Calculated properties

| Crystal | Symmetry | System | Theory | Remark | Result | measured |
|---|---|---|---|---|---|---|
| Bi2VZr3Ti3 | P-62m | - | GGA-PBEsol | - | cell volume per atom 20.2 Å3/atom | - |
| PtNiNb2 | Pmm2 | at 2 GPa | r2SCAN+SOC | - | density of states within about 0.2 eV of the Fermi energy 0.961 states/eV per atom; mean Fermi velocity ⟨vF⟩ 3.305 10⁵ m/s | - |
| cubic AlN | F-43m | - | HSE06 hybrid DFT | - | a 4.364 Å; theoretical density 3.275 g/cc; mean NN distance 1.890 Å; shortest N nearest-neighbour distance 1.890 Å; longest N–X distance (X = first-shell neighbor) 1.890 Å | a = 4.38 Å (zincblende, 298 K); AlN (P63mc): density 3.3 g/cm³ (ceramic, AlN > 97%) |
| GaNiW | Cmmm | - | GGA-PBEsol | - | heat of formation -0.01 eV/atom | - |
| Mg2PbCl6 | P-31m | -1.5% biaxial strain in the (0001) plane | TASK | - | calculated band-gap energy 5.82 eV | - |
| SnPbLi2 | F-43m | - | r2SCAN meta-GGA | - | heat of formation -0.17 eV/atom | - |
| Ti4K2O9 | C2/m | at 16 GPa | DD-r2SCANH | - | calculated band-gap energy 5.86 eV | Ti4K2O9 (C2/m) at ambient pressure: band gap 3.54 eV (optical absorption edge) |
| Li2BaNb2O7 | I4/mmm | - | r2SCAN meta-GGA | - | cell volume per atom 12.0 Å3/atom | - |
| Ir8Ru | I4/mmm | +3% uniaxial strain along [100] | GGA-PBEsol | - | calculated band-gap energy 0.00 eV | - |
| Mn5Au6 | Immm | at 16 GPa | GGA-PBEsol | - | magnetization M 0.36 Bohr magnetons per atom | - |
| ordered Ge0.5Si0.5O2 | Pmmm | - | DFT-LDA | doubtful: it includes the strain energy of another functional's geometry | heat of formation -2.51 eV/atom | - |
| Y5Ti3N8 | R-3m | - | r2SCAN meta-GGA | - | density of states within about 0.4 eV of the Fermi energy 0.278 states/eV per atom | - |
| SnSTe | I212121 | - | revTPSS | doubtful: it includes the strain energy of another functional's geometry | heat of formation -0.24 eV/atom | - |
| Ni2Ir4Ti2B | I4/mmm | - | GGA-PBEsol | - | bulk modulus B0 276 GPa | - |
| SrF2 | P4/nmm | - | HSE06+BSE | - | exciton binding energy (lowest direct state) 1.349 eV; photon energy of the first optically allowed exciton resonance 7.423 eV; refractive index n at 589 nm with electron-hole interaction 1.583 | SrF2 (Fm-3m): refractive index 1.4371 (at 632.8 nm) |
| Ca2NF | Fd-3m | - | r2SCAN meta-GGA | - | calculated direct band gap 2.243 eV | - |